{"compound": "MoTiN", "space_group": "F222", "method": "SevenNet-l3i5 (machine-learned potential)", "volume per atom [Å³/atom]": 12.2}
{"compound": "PtNi", "space_group": "R-3m", "expt.": "Ni0.5Pt0.5 (alloy, Fm-3m): ordered moment 0.28 μB (for Ni, magnetic diffuse neutron scattering)", "method": "revPBE", "density of electronic states g(E) within roughly 0.2 eV on either side of the Fermi level [states/eV per atom]": 1.413, "⟨vF⟩ [10⁵ m/s]": 3.399, "spin polarization ratio near the Fermi energy [%]": -68.46, "max. atomic spin moment ms [μB]": 0.796}